DFT results

[PBEsol] Pt5Ni4 [C2/m, monoclinic] (remark: without LO-TO splitting): top optical phonon = 223 cm-1
[r²SCAN] LaTi2Ga4(100) surface [I4/mmm, tetragonal], 6.8 Å thick: mean distance to the nearest neighbour = 2.712 Å, distance between the film's outermost nuclei = 5.772 Å, shortest distance between two atoms = 2.615 Å
[r²SCAN+rVV10] thoreaulite (Ta2SnO6), Fe_Ta, site fraction 1/8 (remark: doubtful: it includes the strain energy of another functional's geometry): substitution energy = 7.58 eV
[r²SCAN] Y2VRh3 [R-3m, rhombohedral]: energy of formation = -0.76 eV/atom
[HSE06] Gd2CuPtAl8Ge4 [C2/m, monoclinic] (remark: doubtful: it includes the strain energy of another functional's geometry): energy of mixing from GdPtAl4Ge2 and GdCuAl4Ge2 in the R-3m structure = -4.662 meV/atom
[r²SCAN] Na3Ba3As2Bi [P-62m], (10-10) surface, 14.2 Å film: computed band gap = 0.67 eV
[HSE06] γ-BeCu(110) surface, 20.7 Å thick (remark: doubtful: it includes the strain energy of another functional's geometry): surface energy = 1.75 J/m2
[PET-OMat-S+D3(BJ) (machine-learned potential)] Cs2SnBr4I2 [I4/mmm]: lowest optical phonon at the zone centre (negative if imaginary) = 17.12 cm⁻¹
[r²SCAN] Ag2GeS3 [Cm], Pd substituting for Ag, 1 in 12: computed widest gap near the Fermi level = 0.575 eV, computed gap between filled and empty levels = 0.000 eV; vs expt.: undoped Ag2GeS3 (Cmc21): band gap 1.98 eV (optical absorption edge)
[vdW-DF-cx] Mg3Zn3S5Se [Cm, monoclinic], Zn_Mg^× (next to 4 S), 36-atom cell, chemical potentials of the pure elements (remark: doubtful: it includes the strain energy of another functional's geometry): defect formation energy = 1.38 eV
[HSE06] Cu2SiTe3 [Fdd2], (010) surface, 12.5 Å film: ionization energy = 5.45 eV
[r²SCAN+SOC] BaLaTe2 [R3m, rhombohedral]: density of states within about 0.4 eV of the Fermi level = 0.571 states/eV per atom
[EAM (force field)] Ta3Cu2 [I4/mmm, tetragonal]: bulk modulus = 127 GPa
[r²SCAN+rVV10] dicalcium aluminate [Ima2, orthorhombic], Pd_Ca, site fraction 1/8: computed gap between filled and empty levels = 1.261 eV
[SevenNet-0 (machine-learned potential)] Ta4FeCo(100) surface [I422, tetragonal], 6.0 Å thick: surface energy = 2.90 J/m2
[PET-OMat-S (machine-learned potential)] SrMnSb2 [P4/nmm], (100) surface, 4.4 Å film (remark: not the ground state): surface energy = 0.49 J/m2
[r²SCAN] diamond cubic tin, Br_Sn, site fraction 1/32: mean distance from the doped site to its 4 nearest neighbours = 3.151 Å, change in volume per atom = -0.221 %
[r²SCAN] TaIrCo4 [F-43m, cubic], Fe_Co, site fraction 1/16: density of states within about 0.4 eV of the Fermi level = 0.922 states/eV per atom, spin polarisation near the Fermi level = -54.68 %, net spin moment of the cell = 30.09 μB, largest spin moment on one atom = 2.858 μB
[vdW-DF-cx] SrPd2Si2, (100) thin film, ~8 Å thick: computed band gap = 0.00 eV
[HSE06] Sc2NO [R-3m], Zr substituting for Sc, 1 in 26: density of states within about 0.4 eV of the Fermi level = 0.212 states/eV per atom
[r²SCAN] La2YRh4Sb3 [P-4m2], neutral O interstitial, 30-atom cell, from the pure elements: defect formation energy = -4.08 eV
[N12-SX] Ir2S3 [Pbcn]: computed band gap = 1.93 eV
[PBEsol] Hf2Cu2Ga [P4/mbm, tetragonal]: density of states within about 0.4 eV of the Fermi level = 0.619 states/eV per atom
[r²SCAN] Ti3Ta2NbRu6 [P-3m1, trigonal]: density of states within about 0.4 eV of the Fermi level = 1.040 states/eV per atom